Calculated properties

Within DFT-r2SCAN, the (001) facet of Au3Sn2Sr (#12) (t_film = 13.2 Å) is found to have an E_vac − EF of 3.54 eV. Within DFT-r2SCAN, a neutral B vacancy (V_B) (site 1 of 2) in neptunium hexaboride (NpB6) (#123) (calculated in a cell of 28 atoms) (remark: doubtful) is found to have a net magnetic moment of the simulation cell (spin only) of 0.000 μB and a largest atomic spin magnetic moment of 3.784 μB. Within DFT-HSE06, a neutral Co-on-Si antisite in YCo2Si2 (I4/mmm) (25-atom cell) is found to have an average DOS within approximately ±0.4 eV of the Fermi level of 0.302 states/eV per atom. Within DFT-r2SCAN, CdCsF5Rb2 (#71) is found to have a G_VRH of 14.39 GPa, an isotropic Young's modulus in the Voigt–Reuss–Hill (VRH) scheme of 38.21 GPa, a Poisson's ratio (Hill) of 0.327, a longitudinal wave velocity of the polycrystalline aggregate of 3.530 km/s, a polycrystalline transverse sound velocity of 1.788 km/s and a θD^el of 216.4 K. Within DFT-r2SCAN, the (001) facet of silver(I) sulfide (Ag2S) (#19) (t_film = 7.1 Å) is found to have a mean nearest-neighbor separation of 2.435 Å, a distance between the top and bottom atomic planes of the slab of 6.259 Å and a shortest interatomic distance of 2.401 Å. A neutral Cd vacancy in MgCdZnO3 (P63mc) (48-atom cell, from the pure elements) was studied in DFT-PBEsol, where its E_form equals 4.66 eV. Al4Cr3Mn4Mo4W (#215) was studied in DFT-r2SCAN (remark: doubtful: the cell isn't fully relaxed), where its magnetization M equals 0.62 μB per atom. AlCuIrNb (#216) was studied in N12-SX, where its calculated E_gap equals 0.51 eV. caesium hexafluorobromate (CsBrF6) (#166) was studied in DFT-r2SCAN (remark: doubtful), where its electron effective mass m* equals 2.82 m0. Measurements on Cs2TcF6 (P-3m1) find a = 6.24, c = 4.98 Å (200 K, diffraction). Within DFT-r2SCAN, Cs2TcF6 (P-3m1) is found to have a unit cell dimension a of 6.245 Å and a unit cell dimension c of 4.981 Å. CoRuSc4 (#97) was studied in MACE-MPA-0 (machine-learned potential), where its cell volume per atom equals 18.9 Å3/atom. A substitutional Sn impurity at the Fe site (Sn_Fe) in B20 iron monosilicide (sublattice concentration 1/16) was studied in DFT-r2SCAN, where its unit cell dimension a equals 4.478 Å, its mean dopant–neighbour distance over the 13 closest atoms equals 2.669 Å and its change in average atomic volume equals 5.204 %. Within HISS+SOC, the (100) facet of stannite Ag2CdGeSe4 (t_film = 8.8 Å) is found to have a calculated lowest direct band-gap energy E_dir of 1.630 eV. In experiments on SnS (Pnma), the formation enthalpy is -100 kJ/mol, or -0.52 eV per atom. Within r2SCAN+rVV10, tin(II) sulfide (SnS) (#87) is found to have an E_f of -0.47 eV/atom. Within DFT-PBEsol, a film with its surfaces parallel to the (001) planes of Ni3Pt4Ta2 (approximately 8 Å thick, indexed in the unit cell of the ordered structure) is found to have an average DOS within approximately ±0.2 eV of the Fermi level of 0.985 states/eV per atom. A neutral Ni vacancy (site 3 of 3) in Mn3FePt2Ni6 (Pmm2) (24-atom cell) was studied in DFT-PBEsol, where its average DOS within approximately ±0.4 eV of the Fermi level equals 1.098 states/eV per atom, its near-EF spin polarization equals 11.20 %, its net magnetic moment of the simulation cell (spin only) equals 32.23 μB and its largest atomic spin magnetic moment equals 3.364 μB. The (100) facet of AgBaNaSe4Sn (#82) (t_film = 11.1 Å) was studied in DFT-r2SCAN, where its electron affinity equals 4.00 eV. A neutral Cd-on-Hg antisite (Cd_Hg) (site 2 of 4) in CdHg4S2Se3 (#44) (30 atoms per supercell, pure elements as reference) was studied in DFT-HSE06 (remark: doubtful: it includes the strain energy of another functional's geometry), where its E_form equals -1.07 eV. Within DFT-PBEsol, the (100) facet of zirconium titanate (ZrTiO4) (#113) (t_film = 4.7 Å) is found to have a specific surface energy of 0.93 J/m2. A substitutional Cd impurity at the In site (Cd_In) in Ga5InS6 (#156) (sublattice concentration 1/4) was studied in vdW-DF-cx (remark: doubtful: the moment doesn't fit the electron count, so bands are partly filled on this k-mesh), where its calculated largest spacing between adjacent energy levels near the Fermi level equals 1.095 eV and its calculated highest occupied to lowest unoccupied eigenvalue gap equals 0.000 eV. A 2D slab of aluminium thiophosphate (AlPS4) (#12) (1-layer) was studied in HSE06+D3, where its electron affinity equals 3.51 eV. Within optB88-vdW, a neutral Ru vacancy (V_Ru) in Al3RhRu2 (#123) (24 atoms per supercell, pure elements as reference) (remark: doubtful: it includes the strain energy of another functional's geometry) is found to have an E_form of 1.14 eV. Hf5Zr3N4 (Cm) was studied in DFT-r2SCAN, where its avg. distance from Hf to its 3 NNs equals 2.249 Å and its avg. distance from Zr to its 3 NNs equals 2.296 Å. Within optB88-vdW, Al3Ba2Ga4Mg (#115) is found to have an average DOS within approximately ±0.4 eV of the Fermi level of 0.312 states/eV per atom.